First-principles data

antiperovskite Sc3InN (space group Pm-3m) by SevenNet-l3i5 (machine-learned potential) → volume 17.9 Å³/atom; vs measured: volume = 17.60 Å³/atom (diffraction)
Al2NP (space group R3m, rhombohedral), (11-20) slab, 5.2 Å film by LDA → ionization energy 5.32 eV
ordered Si0.75Ge0.25O2 (space group P-4m2, tetragonal) by LDA (remark: doubtful: it includes the strain energy of another functional's geometry) → energy of mixing from SiO2 and GeO2 in the Fd-3m structure 8.260 meV/atom
norsethite BaMgC2O6 (space group R-3m, rhombohedral), (11-20) slab, 7.5 Å film by r2SCAN → electron affinity 2.31 eV
chalcopyrite CuInSe2 (space group I-42d), Si substituting for In, 12.5% Si by r2SCAN → lattice constant a 5.789 Å, lattice constant c 11.60 Å, mean distance from the doped site to its 4 nearest neighbours 2.467 Å, change in volume per atom -1.125 %
Ba2SrTi3O9 (space group P-3m1, trigonal) by PBEsol → hole mass (harmonic mean over directions) 1.150 m_e
In3AsSb2 (space group I-4m2, tetragonal) by PBEsol → volume 32.5 Å³/atom
LaYO3 (space group P-3m1), (11-20) surface, 5.6 Å film by HSE06 (remark: doubtful: the cell's symmetry or starting geometry may have kept it from a lower structure) → calculated band gap 3.44 eV
Nb5Ge3 (space group Fmmm, orthorhombic), neutral vacancy on the Ge sublattice (10-fold site), 32-atom cell, Nb-rich by LDA → defect formation energy 3.19 eV
Cu3Sn (space group P63/mmc, hexagonal), (0001) slab, 6.3 Å film by LDA (remark: doubtful: it includes the strain energy of another functional's geometry) → surface energy 1.60 J/m2
SrSO3 (space group P21/m, monoclinic), (010) slab, 7.9 Å film by HSE06@PBE → ionization energy 6.72 eV
Cd3SeTe2 (space group Imm2, orthorhombic), (100) slab, 9.0 Å film by HSE06@PBE → ionization energy 5.85 eV
Sn3PbS4 (space group Pm-3m, cubic) by vdW-DF2 → shear modulus (Hill average) 25.68 GPa, Young's modulus (Hill average) 64.34 GPa, elastic constant C11 98.93 GPa, elastic constant C12 15.52 GPa, elastic constant C44 18.37 GPa, Poisson's ratio (Hill average) 0.253
Sb3Ga3Se6Te2S, sheet by PBE+D3(BJ) (remark: doubtful) → ionization energy 4.59 eV
scheelite-type AgReO4 by HSE06@PBE → calculated band gap 3.78 eV
monoclinic AlGaO3, (100) slab, 10.4 Å film by HSE06@PBE → calculated band gap 4.13 eV; vs measured: AlGaO3 (alloy, R-3c): band gap = 6.45 eV (film, XPS energy-loss onset)
BaCuNiAs2 (space group I-4m2) by PET-OMat-S (machine-learned potential) → volume 20.7 Å³/atom
Mn2CoNi (space group P4/mmm, tetragonal), (110) slab, 8.1 Å film by MEAM (force field) → surface energy 1.08 J/m2
Mg6ZnS7 (space group R-3m, rhombohedral), neutral S-on-Mg antisite (site 3 of 3), 42-atom cell by PBE → net spin moment of the cell 2 μB, largest spin moment on one atom 0.571 μB
HfZrTi2Si3Ge (space group Pm) by PBE → density of states within about 0.4 eV of the Fermi level 0.385 states/eV per atom, energy of mixing from HfTi3Si3Ge and HfZr3Si3Ge in the Pm structure 14.36 meV/atom
YSc2InN4 (space group I-4m2, tetragonal) by PBE → calculated widest gap near the Fermi level 0.747 eV, calculated gap between filled and empty levels 0.747 eV
VCo2Ni (space group R-3m) by LDA → density of states within about 0.4 eV of the Fermi level 0.950 states/eV per atom, largest spin moment on one atom 0.000 μB
HfZr2TiO8 (space group I-4, tetragonal) by HSE03 → calculated widest gap near the Fermi level 4.787 eV, calculated gap between filled and empty levels 4.787 eV
ordered In0.5Ga0.5S (space group P63mc, hexagonal), two-dimensional structure, 1 layer by RPBE+D3 (remark: doubtful) → ionization energy 6.47 eV
ZrTa2C3 (space group P-3m1, trigonal), (10-10) slab, 5.5 Å film by PBEsol → surface energy 4.02 J/m2
FeB-type YPt (space group Pnma), (010) surface, 4.5 Å film by PW91 → calculated band gap 0.00 eV
Au, (111) slab, 18.8 Å film by PBEsol → mean distance to the nearest neighbour 2.883 Å, distance between the film's outermost nuclei 16.55 Å, shortest distance between two atoms 2.880 Å
Ta3CrSe8, Cl on the Se site (site 3 of 4) in a sheet, 1 in 24 by LDA (remark: doubtful) → net spin moment of the cell 4.45 μB
BN (space group P-6m2, hexagonal), two-dimensional structure, 2 layers by r2SCAN+rVV10 (remark: doubtful) → ionization energy 6.09 eV
Nb2O5 (space group Pmmn, orthorhombic), (010) slab, 19.3 Å film by r2SCAN → ionization energy 6.09 eV; vs measured: Nb2O5 (phase not stated): ionisation energy = 7.79 eV
CuAu-ordered In0.5Ga0.5Sb by PBE (remark: doubtful: the k-mesh, or the interpolation on it, may be too coarse) → shear modulus (Hill average) 18.96 GPa, Young's modulus (Hill average) 49.20 GPa, Poisson's ratio (Hill average) 0.297, longitudinal speed of sound in a polycrystal 3.505 km/s, transverse speed of sound in a polycrystal 1.883 km/s, elastic Debye temperature 194.7 K
cubic Na3SbSe4, (001) slab, 14.8 Å film by PBEsol → calculated smallest direct gap 1.105 eV